As measured, CdSe (P63mc) has a formation enthalpy of -143 kJ/mol (298 K, experimental value quoted from handbooks). Within revPBE, zinc blende cadmium(II) selenide (space group F-43m) (remark: doubtful: it includes the strain energy of another functional's geometry) is found to have an energy of formation of -0.63 eV/atom.
NaBa3SbO6 (space group R-3c) was studied in MACE-MPA-0 (machine-learned potential), where its volume equals 17.3 Å³/atom.
The (001) face of scheelite-type zirconium orthosilicate (thickness t = 5.3 Å) was studied in HSE06@PBE, where its calculated smallest direct gap equals 6.138 eV.
Within r2SCAN+rVV10, the (100) face of orthorhombic Cr3B4 (space group Immm) (thickness t = 4.4 Å) (remark: doubtful: it includes the strain energy of another functional's geometry) is found to have a surface energy of 4.18 J/m2.
trigonal Al2PbGeI2 (space group P3m1) was studied in PBE+D3, where its elastic constant C33 equals 35.66 GPa and its elastic constant C44 equals 8.05 GPa.
trigonal Nb2WCN2 (space group P3m1) was studied in GGA-PBE, where its lattice constant a equals 2.949 Å and its lattice constant c equals 8.643 Å.
monoclinic SbPO4 (antimony(III) phosphate) (space group P21/m) was studied in MACE-MPA-0 (machine-learned potential) (remark: doubtful: it includes the strain energy of another functional's geometry), where its energy of formation equals -2.06 eV/atom.
The (11-20) face of trigonal InGa2AsSb2 (space group P3m1) (thickness t = 6.6 Å) was studied in BLYP (remark: doubtful: it includes the strain energy of another functional's geometry), where its surface energy equals 0.26 J/m2.